Computed values

In the lab, PtGe (Pnma) shows a volume of 16.14 Å³/atom (diffraction).
Q: What does MACE-MPA-0 (machine-learned potential) give for MnP-type PtGe (Pnma)?
A: The volume is 17 Å^3/atom.

Task: estimate the PBEsol result for Au3Ge (Fm-3m, cubic) (on the lattice of Au3Cd).
Answer: near-Fermi-level density of states (DOS, window half-width ≈ 0.2 eV) 0.191 states/eV per atom and Fermi-surface average of vF 11.51 10⁵ m/s

Task: estimate the PBEsol result for HfTiZr2O8 (I-42m, tetragonal) (+0.75% biaxial strain in the (001) plane).
Answer: E_strained − E_unstrained 1.912 meV per atom and ⟨σ∥⟩ (tension positive) 3.737 GPa

Task: estimate the PBE result for tetragonal BaO2 (I4/mmm) (+2% biaxial strain in the (110) plane).
Answer: E_strained − E_unstrained 4.450 meV per atom and ⟨σ∥⟩ (tension positive) 2.224 GPa

In the lab, SnO2 (P42/mnm) shows a volume of 11.92 Å³/atom (diffraction).
Q: What does RPBE give for rutile stannic oxide?
A: The volume is 13 Å^3/atom.

Q: What does PET-MAD-S 1.6 (machine-learned potential) give for Ti4C3N (Pm-3m, cubic) (+0.8% biaxial strain in the (001) plane)?
A: The E_strained − E_unstrained is 2.221 meV per atom and the ⟨σ∥⟩ (tension positive) is 4.421 GPa.

Q: What does PBEsol give for Li4ClI3 (Cm) (at 0.5 GPa)?
A: The calculated lowest direct bandgap is 4.124 eV.

Task: estimate the MACE-MPA-0 (machine-learned potential) result for ordered NiSe0.25Te0.75 (P-3m1, trigonal) (P-3m1 order with 25% unlike pairs).
Answer: volume 18 Å^3/atom

Q: What does r2SCAN give for β-trisilicon tetranitride?
A: The directionally averaged hole effective mass (harmonic mean) is 1.027 mₑ.

Q: What does PBEsol give for Li2NbBiO6 (R3, rhombohedral) (+3.6% biaxial strain in the (0001) plane)?
A: The volume is 13 Å^3/atom.

Experiment gives unstrained MgF2 (P42/mnm) a band gap of 12.4 eV (reflectance).
Q: What does HSE06@PBE give for rutile-type magnesium difluoride (-1.5% biaxial strain in the (001) plane)?
A: The calculated lowest direct bandgap is 9.208 eV.

Q: What does PBE+D3(BJ) give for MgSn5O6 (Cm, monoclinic) (at 20 GPa)?
A: The volume is 13 Å^3/atom.

Task: estimate the PBE result for BaSrRu2O6 (Imm2, orthorhombic) (+0.5% biaxial strain in the (001) plane).
Answer: cell length a 5.691 Å, b 8.037 Å, lattice parameter c 5.680 Å, mass density 6.687 g cm⁻³, average nearest-neighbour interatomic distance 2.135 Å and shortest center-to-vertex distance in the Ba coordination polyhedron 2.652 Å

Task: estimate the PET-OMat-S (machine-learned potential) result for RbPbF3 (Pm-3m) (at 2 GPa).
Answer: min. optical phonon freq. at Γ (imag. as negative) -75.44 1/cm

Q: What does GW (G0W0 from PBEsol) give for 3C-germanium carbide?
A: The calculated band gap is 2.3 eV.

Q: What does PBE give for PtNiGe (Pm, monoclinic) (+1.6% biaxial strain in the (010) plane)?
A: The longest Ge–X distance (X = first-shell neighbor) is 2.917 Å and the strain component in the direction normal to (010) is -2.921 %.

Task: estimate the HSE06@PBE result for PbAs2S4 (Pnma, orthorhombic) (at 3 GPa).
Answer: calculated band gap 1.2 eV

Task: estimate the vdW-DF-C09 result for cubic BaMoO3 (-2% biaxial strain in the (110) plane).
Answer: E_strained − E_unstrained 11.82 meV per atom and ⟨σ∥⟩ (tension positive) -7.510 GPa

Q: What does PBE give for Li2NbSbO6 (R-3, rhombohedral) (on the lattice of Li2NbBiO6)?
A: The calculated lowest direct bandgap is 2.629 eV.

Task: estimate the r2SCAN result for KCr2Mn6O16 (P-1, triclinic).
Answer: net spin moment 0.9 μB/atom

Q: What does vdW-DF-C09 give for Cu3CoNi2P3 (Amm2, orthorhombic)?
A: The D(EF) is 0.502 states/eV per atom.

Q: What does PBE give for LiCuH2 (I-42d)?
A: The relative energy vs. the P4/mmm polymorph is -85.19 meV per atom.

Task: estimate the LDA result for Pb5C3Ge2 (P3m1) (at 4.5 GPa).
Answer: near-Fermi-level density of states (DOS, window half-width ≈ 0.2 eV) 0.285 states/eV per atom

Q: What does PBE give for a nanosheet of titanium(IV) telluride?
A: The electron work function is 4.8 eV.